DFT results

According to PET-OMat-S (machine-learned potential), CuLi₂Cl₃ (P3̄m1, no. 164) has an average volume per atom of 16.9 Å³ per atom.

According to EAM (force field), Fe6PtNi (P4/mmm) (-1% uniaxial strain along [100]) has an average volume per atom of 11.5 Å³ per atom.

At the TPSS level, w-indium nitride (+1.5% equibiaxial strain in (0001)) shows an average volume per atom of 16.3 Å³ per atom. As measured, unstrained InN (P63mc) has a volume of 15.39 Å³/atom (diffraction).

According to MACE-MPA-0 (machine-learned potential), ordered AlAs₀.₅Sb₀.₅ (Cm, no. 8) (Cm-type order, 61% pairs of dissimilar atoms) has an average volume per atom of 26.3 Å³ per atom.

According to LDA, Ga2SbAs (P-4m2) (+1.5% biaxial strain in the (100) plane) has an average volume per atom of 25.4 Å³ per atom.

According to PBE, Nb (Im-3m) (at 16 GPa) has an average volume per atom of 16.7 Å³ per atom. Experiment gives Nb (Im-3m) at ambient pressure a volume of 18.56 Å³/atom (diffraction).

According to rev-vdW-DF2, GST124 (R3m, no. 160) (uniaxial strain ε = -3% along [11̄00]) has an average volume per atom of 30.9 Å³ per atom.

According to PBE, Sr2TiSnO6 (P4/mmm) has an average volume per atom of 13.2 Å³ per atom.

At the PBEsol level, ordered Sn₀.₃Ge₀.₄Si₀.₃ (Cm, no. 8) (-2% equibiaxial strain in (001)) shows an average volume per atom of 24.3 Å³ per atom.

According to r²SCAN+rVV10, Al₂GaP₃ (P3m1, no. 156) has an average volume per atom of 20.3 Å³ per atom.

At the MACE-MPA-0 (machine-learned potential) level, CaCu2GeSe4 (I-4) shows an average volume per atom of 25.1 Å³ per atom.

According to PBE+D3(BJ), NbBiBr₈ (C2/m, no. 12) (+1.5% equibiaxial strain in (001)) has an average volume per atom of 32.8 Å³ per atom.

At the PBEsol level, NbOTe (Pmn21) (at 10 GPa) shows an average volume per atom of 16.4 Å³ per atom.

At the PBEsol level, GeTiO4 (P-3m1) (+2.25% uniaxial strain along [11-20]) shows an average volume per atom of 22.7 Å³ per atom.

At the GFN1-xTB (tight binding) level, gallium phosphide (R3̄m, no. 166) (+1.5% equibiaxial strain in (0001)) shows an average volume per atom of 24.1 Å³ per atom. In the lab, unstrained GaP (F-43m) shows a volume of 20.24 Å³/atom (diffraction).

At the rigid-ion Morse (force field) level, SnSi₂O₆ (C222, no. 21) shows an average volume per atom of 16.8 Å³ per atom.